Simulation summary

DFT (r2SCAN) run on TiCrAs2(10-10) (space group P-3m1, trigonal) finished: workfunction = 5.04 eV
DFT (r2SCAN) run on Mg5Ag4Bi (space group P4/mmm, tetragonal) finished: net magnetic moment μ = 0.00 Bohr magnetons per atom
r2SCAN+rVV10 run on LaTl2Bi2 (space group Cmcm, orthorhombic) finished: modulus of rigidity (G) = 14 GPa, elastic modulus (E) = 37 GPa
DFT (r2SCAN) run on Ho2SbO2 (space group I4/mmm, tetragonal) (remark: 4f moments left out) finished: net magnetic moment μ = 0.00 Bohr magnetons per atom
DFT (r2SCAN) run on HfNb3C4 (space group R-3m, rhombohedral) finished: average volume per atom = 11.5 Å^3/atom
Boltzmann equation in r2SCAN+U run on BiNiIO6 (space group P-31c, trigonal) finished: proportion of κ_lat due to intermode phonon tunnelling at room temperature (Boltzmann transport, r²SCAN+U) = 7.43 %, mode-averaged phonon linewidth normalized by frequency at room temperature in r2SCAN with a Hubbard U correction = 1.6 %
G0W0 with the Bethe-Salpeter equation (from r2SCAN) run on Zn2TaN3 (space group Cmc21, orthorhombic) finished: G0W0-BSE energy of the first direct exciton = 3.51 eV, computed E_b of the optical-gap exciton = 0.21 eV
r2SCAN+rVV10 run on K2MnSe2 (space group Ibam) finished: average volume per atom = 29.3 Å^3/atom; vs measured: volume = 30.44 Å³/atom (diffraction)
r2SCANh run on barium nitride hydride (Ba2NH) (space group R-3m, rhombohedral) finished: net magnetic moment μ = 0.00 Bohr magnetons per atom
r2SCANh run on CaZrN2 (space group R-3m, rhombohedral) (remark: without LO-TO splitting) finished: highest phonon wavenumber at q = 0 (without LO–TO splitting) = 625 1/cm
DFT (r2SCAN) run on Tm2Sn2O7 (space group Fd-3m), (211) surface (remark: may be polar) finished: E_surf = 1.96 J/m2
DFT (r2SCAN) run on 6H-perovskite Ba3MgIr2O9 finished: net magnetic moment μ = 0.00 Bohr magnetons per atom
DD-r2SCANH with spin-orbit coupling run on barium disilicate (BaSi2O5) (space group C2/c, monoclinic) finished: computed electronic band gap = 8.75 eV
phonons alone in r2SCAN, at 300 K run on BaCaAg3 (space group Cmcm, orthorhombic) finished: electron MFP at room temperature = 11.7 nm, phonon contribution to the electrical resistivity at room temperature at the r2SCAN level, with any spin-orbit coupling (SOC) correction included = 18.68 μΩ cm
hybrid DFT (HSE06) run on scheelite-type silver pertechnetate finished: computed direct gap E_g^dir = 2.76 eV, computed SOC-corrected band gap = 2.50 eV
DFT (r2SCAN) run on Zr3RhO (space group Cmcm, orthorhombic) finished: net magnetic moment μ = 0.00 Bohr magnetons per atom
AMSET without the carriers' screening of phonons (r2SCAN's bands fitted to HSE06's, with spin-orbit coupling) run on Li2PtO2 (space group Immm, orthorhombic) finished: POP share of the total hole scattering rate at 600 K (pure crystal) = 96 %, AMSET peak σS² along the most favorable axis divided by σS² along the least favorable axis at equal p-type doping and 600 K = 6.3, maximum p-type power factor along the best axis at 600 K from AMSET = 10.4 μW/(cm K²), p-type conductivity at p = 10¹⁹ cm⁻³ and 600 K (AMSET) = 3 S/cm, AMSET carrier mobility at a p-type doping level of 10¹⁹ cm⁻³ and T = 600 K = 2 cm2/V·s
DFT (r2SCAN) run on YRu3B2 (space group P6/mmm) finished: K_0 = 236 GPa
r2SCAN+rVV10 run on chalcopyrite zinc silicon arsenide (space group I-42d, tetragonal), temperature: 900 finished: lattice thermal conductivity κ_L in the c direction at 900 K from the phonon BTE with the r2SCAN functional = 5.91 W/(m K)
r2SCAN+rVV10 run on Tm5S7 (space group C2/m) finished: width of the transparency window above the lowest plasmon = 0.17 eV, width of the photon-energy range with indefinite permittivity = 0.59 eV, C* (CIE L*C*h) = 9, CIE 1976 lightness (L*) = 46, colour coordinate a* = 2, b* value = -8
HSE06+D3 run on Na2PtSe2 (space group Cmc21, orthorhombic) (remark: with a line 79% as strong at 65 cm⁻¹) finished: HSE06 Raman shift of the most intense line = 202 1/cm
r2SCANh run on yttrium molybdate (Y2Mo3O12) (space group Pba2, orthorhombic) finished: high-frequency dielectric constant = 3.14
hybrid DFT (HSE06) run on AgIn2AsTe2 (space group Cc, monoclinic) finished: computed electronic band gap = 0.64 eV
DFT (r2SCAN) run on RbTe (space group P63/mmc, hexagonal) finished: net magnetic moment μ = 0.00 Bohr magnetons per atom